Computed values

DFT (LDA) gives B3-type AlN with cation-site occupancies of 25% Zn and 12.5% Ta (fully relaxed, single Al30Zn12Ta6N48 SQS) (remark: not checked against measurements) a unit-cell dimension a of 4.443 Å.
DFT (r2SCAN) predicts that GaN (wurtzite), Zn content 6.25% and Mo content 2.08% of cation sites (fully relaxed, single Ga44Zn3MoN48 SQS) (remark: not checked against measurements) has a unit-cell dimension a of 3.195 Å and a unit-cell dimension along the c axis of 5.195 Å.
RPBE predicts that LuPb3 [Pm-3m] has a length of lattice vector a of 4.937 Å. In experiments on it, a = 4.786 Å (powder, diffraction).
r2SCAN+rVV10 predicts that gadolinium-doped ZrO2 in the polar Pca2_1 phase, Gd on 6.25% of cation sites with compensating V_O on 1.56% of O sites ((001) film, +2% biaxial strain, one Zr30Gd2O63 SQS) (remark: not checked against measurements) has a unit-cell dimension a of 5.382 Å, a b-axis length of 5.190 Å and a unit-cell dimension along the c axis of 5.063 Å.